Computed values

| formula | symmetry | measured | method | result |
|---|---|---|---|---|
| CrSe6Sn2Tl3 | C2/m | - | r2SCAN+rVV10 | net magnetization 0.17 μB per atom |
| sulvanite Cu3NbSe4 | P-43m | band gap = 2.17 eV (powder, diffuse reflectance edge) | HSE06 | computed E_g 2.20 eV |
| NiS3TlU | Cmcm | - | r²SCAN | plasma energy 1.42 eV; rms Fermi velocity ⟨v_F²⟩^(1/2) 2.65 ×10⁵ m/s; figure of merit ρ_0λ 65.4 ×10⁻¹⁶ Ω m²; smallest principal plasma frequency 0.27 eV; Drude plasma energy (maximum over directions) 2.33 eV; resistivity scaling figure of merit ρλ for the best axis 24.2 ×10⁻¹⁶ Ω m² |
| In2KTe4Tl | I422 | - | r2SCAN+rVV10 | avg. Bader vol. (K) 20.7 Å^3; avg. Bader vol. (Tl) 30.8 Å^3; avg. Bader vol. (In) 22.4 Å^3; avg. Bader vol. (Te) 42.1 Å^3 |
| skutterudite-type NiP3 | - | - | r²SCAN | imaginary part of the interband dielectric function at 3 eV 20; imaginary part of the interband dielectric function at 5 eV 12 |
| FeCo6 | R-3m | - | r²SCAN | volume per atom 11.1 Å^3/atom |
| BiCsO3 | R-3 | - | r²SCAN | effective mass of electrons in the (001) plane 0.43 m0; electron effective mass m_e* along the c direction 0.97 m0 |
| GePd3Y4 | Pmm2 | - | r²SCAN | ⟨q_Bader⟩(Y) 1.66 e; ⟨q_Bader⟩(Pd) -1.66 e; ⟨q_Bader⟩(Ge) -1.66 e |